{"formula": "zero-dimensional perovskite Cs4PbBr6", "sg": "R-3c", "xc": "BLYP", "ΔE_f [eV per atom]": -1.67}
{"formula": "BiMnO3", "sg": "C2/c", "xc": "MS2", "ΔE_f [eV per atom]": -1.55}
{"formula": "RuGa2", "sg": "Fddd", "xc": "MS2", "ΔE_f [eV per atom]": -0.47, "experiment": "formation enthalpy -123 kJ/mol (powder, high-temperature direct synthesis calorimetry)"}
{"formula": "Na2Be4(B2O5)(BO3)2", "sg": "P1", "xc": "B3LYP", "ΔE_f [eV per atom]": -2.79}
{"formula": "IrSe2", "sg": "Pnma", "xc": "HSE06", "ΔE_f [eV per atom]": -0.50}
{"formula": "holmium orthoferrite (HoFeO3)", "xc": "LDA", "ΔE_f [eV per atom]": -2.78, "experiment": "formation enthalpy -1364 kJ/mol (298.15 K, solid-state electrochemical cells and DSC)"}
{"formula": "Ru3Sn7", "sg": "Im-3m", "xc": "HSE06", "ΔE_f [eV per atom]": -0.28}
{"formula": "KSb", "sg": "P21/c", "xc": "vdW-DF2", "ΔE_f [eV per atom]": -0.55, "experiment": "formation enthalpy -82.42 kJ/mol, or -0.4271 eV/atom (298.15 K, National Bureau of Standards selected value)"}
{"formula": "red lead (Pb3O4)", "xc": "PBE", "ΔE_f [eV per atom]": -1.02, "experiment": "formation enthalpy -734.7 kJ/mol (tetragonal, 298 K)"}
{"formula": "cubanite (CuFe2S3)", "xc": "HSEsol", "ΔE_f [eV per atom]": -0.64}
{"formula": "Na2CdGe2Se6", "sg": "Cc", "xc": "AM05", "ΔE_f [eV per atom]": -0.59}
{"formula": "Ag2MoI4O14", "sg": "C2/c", "xc": "HSEsol", "ΔE_f [eV per atom]": -0.56}
{"formula": "higher manganese silicide Mn15Si26", "xc": "PBE0", "ΔE_f [eV per atom]": 0.08}
{"formula": "molybdenum pentafluoride", "sg": "C2/m", "xc": "optB88-vdW", "ΔE_f [eV per atom]": -2.62, "experiment": "formation enthalpy -1387.4 kJ/mol (monoclinic, 298 K)"}
{"formula": "iridarsenite (iridium diarsenide)", "xc": "HSE06", "ΔE_f [eV per atom]": -0.66}
{"formula": "NaCl-type lanthanum antimonide", "xc": "r2SCAN+rVV10", "ΔE_f [eV per atom]": -1.52, "experiment": "formation enthalpy -261.1 kJ/mol (300 K, direct-reaction isoperibol calorimetry)"}